O6 Pb2 Sr1 Te1 in Fm-3m by GGA-PBE → theoretical density 7.652 g/cc, average distance from each atom to its closest neighbor 2.194 Å, lattice constant a 8.572 Å, avg. NN distance at the Sr site (6 neighbors) 2.357 Å
Al1 C1 Cr1 Ti1 in P-3m1, P3m1 chemical order, 17% hetero-pairs by GGA-PBE (remark: doubtful: it includes the strain energy of another functional's geometry) → E_form -0.44 eV/atom
Cs2 F6 Fe1 Tl1 in Fm-3m by PET-OMat-S (machine-learned potential) → average volume per atom 20.6 Å^3/atom
Ag3PS4 in Pmn21, +3.6% biaxial strain in the (001) plane by SevenNet-0 (machine-learned potential) → ΔE vs. the undeformed cell 10.18 meV atom⁻¹, mean in-plane stress (negative in compression) 1.851 GPa
Au1 Cd1 Pd1 Pt1 in P2/m by PET-OMat-S (machine-learned potential) → bulk modulus B0 144 GPa
H4 Ni1 Pt1 Rb4 in P4/mmm by MACE-MPA-0 (machine-learned potential) → E_form -0.15 eV/atom
calcium trisulfide (CaS3) in Pmm2, 2 GPa by optB86b-vdW → computed Eg 0.00 eV
Br3 Cu2 Na1 in Cmcm by MACE-MPA-0 (machine-learned potential) → wavenumber of the lowest-lying optical phonon at the Brillouin zone centre (negative if imaginary) -33.32 cm⁻¹
Al3 As8 B5 in Pm by DFT-LDA → average DOS within approximately ±0.4 eV of the Fermi level 0.205 states/eV per atom
pyrite-type cobalt ditelluride by r2SCAN meta-GGA → computed Eg 0.00 eV; vs lab value: CoTe2 (Pnnm): band gap 0 eV (a metal, no gap)
ZrTiMoN3 in P3m1 by PET-OMat-S (machine-learned potential) → elastic tensor component C44 169.9 GPa
Al7 Ni1 Pt2 Ru4 in P4mm, +1.2% axial strain in the [110] direction by DFT-LDA → average DOS within approximately ±0.4 eV of the Fermi level 0.449 states/eV per atom
Al1 F1 Pb1 S2 in P4/mmm by PET-MAD-S 1.6 (machine-learned potential) (remark: without LO-TO splitting) → highest-frequency Γ mode without LO–TO splitting 436 cm⁻¹
disodium selenide (Na2Se) in P63/mmc, 0.5 GPa by r2SCAN+SOC → computed lowest direct band-gap energy E_dir 1.883 eV
WMo3S2Te6 in Imm2, -1.5% uniaxial strain along [100] by rev-vdW-DF2 → computed lowest direct band-gap energy E_dir 0.587 eV
Mg3ZnO4 in R-3m by GGA-PBE → theoretical density 4.301 g/cc, average distance from each atom to its closest neighbor 2.129 Å, lattice constant a 3.025 Å, c lattice constant 29.57 Å, minimum distance from Zn to any other atom 2.165 Å